{"formula": "rutile SnO2", "xc": "LDA", "atomic volume [A^3/atom]": 11.9, "experimental value": "volume 11.92 Å³/atom (diffraction)"}
{"formula": "hexagonal Fe2CoPd", "sg": "P-6m2, no. 187", "xc": "SevenNet-0 (machine-learned potential)", "atomic volume [A^3/atom]": 13.3}
{"formula": "orthorhombic Sn3SiO8", "sg": "Pmmm, no. 47", "case": "ε_biax = -1% in the (010) plane", "xc": "PBE", "atomic volume [A^3/atom]": 11.3}
{"formula": "YScN2", "sg": "P4/mmm", "case": "-1% uniaxial strain along [110]", "xc": "PBEsol", "atomic volume [A^3/atom]": 12.8}